| Crystal | Space group | Theory | Result | experimental value |
|---|---|---|---|---|
| SnCaO3 | No. 62 | HSE06, corrected for spin-orbit coupling | heat of formation -2.29 eV/atom | - |
| BiPS4 | No. 73 | revPBE | lattice parameter a 11.741 angstrom; cell length b 11.025 angstrom; c-axis length 20.909 angstrom | a = 10.601, b = 11.112, c = 19.661 Å (diffraction, on the paper's own axes) |